- Sr2YbNbO6 (P21/c): LDA V/N 13 Å³ per atom [expt.: volume 13.83 Å³/atom (295 K, diffraction)]
- KAg11V4O16 (Pbca), on the r2SCAN structure: r2SCAN0 computed E_g^dir 3.06 eV
- wurtzite cadmium(II) sulfide (P63mc): revTPSS unit-cell parameter a 4.184 Å, c 6.765 Å [expt.: a = 5.83 Å]
- InNaTe2 (I4/mcm): r2SCAN+rVV10 E_f -0.7 eV atom⁻¹